Compound  Space group  System  Theory  Remark  Result  experiment
Li2MgRuO4  P2/m  neutral Li interstitial, 32-atom cell  HSE06  doubtful  calculated widest gap near the Fermi level 1.664 eV  -
NaAg2SbBr6  R3, No. 146  neutral vacant Br site (Va_{Br}) (site 1 of 2), 30-atom cell  HSE06  -  calculated widest gap near the Fermi level 1.638 eV; calculated gap between filled and empty levels 1.638 eV; net spin moment of the cell 1 μB; largest spin moment on one atom 0.576 μB  -
wurtzite-derived Mg2PN3  -  -  TM  -  calculated widest gap near the Fermi level 3.703 eV; calculated gap between filled and empty levels 3.703 eV  optical gap 5.0 eV (at an unstated temperature, by diffuse reflectance spectroscopy)
Tl3TaS4  I-43m  Pb substituting for Tl, 1 in 12  r²SCAN  -  calculated widest gap near the Fermi level 2.558 eV; calculated gap between filled and empty levels 0.000 eV  undoped Tl3TaS4 (I-43m): band gap 2.6 eV
Mg2Zn2Se3Te  Cm, No. 8  substitutional Sb impurity at the Se site (Sb_{Se}) (next to 1 Mg and 3 Zn), 1 in 12  mBJ  -  calculated widest gap near the Fermi level 1.817 eV; calculated gap between filled and empty levels 0.782 eV  -
ordered inverse spinel Zn2TiO4  -  substitutional Se impurity at the Zn site (Se_{Zn}) (6-fold site), 1 in 8  HSE06  -  calculated widest gap near the Fermi level 2.034 eV; calculated gap between filled and empty levels 1.807 eV  undoped Zn2TiO4 (cubic inverse spinel, Fd-3m): optical gap 3.56 eV (direct Tauc plot, phase assigned within multiphase powder, diffuse reflectance Tauc plot)
BaGa4O7 (barium gallium oxide)  Pmn2_1, No. 31  substitutional Zn impurity at the Ga site (Zn_{Ga}) (site 2 of 2), 1 in 16  GW (G0W0 from r2SCAN)  -  calculated widest gap near the Fermi level 3.182 eV  -
SnPtS4 (tin platinum sulfide)  P-3m1, No. 164  -  rev-vdW-DF2  -  calculated widest gap near the Fermi level 0.215 eV; calculated gap between filled and empty levels 0.215 eV  -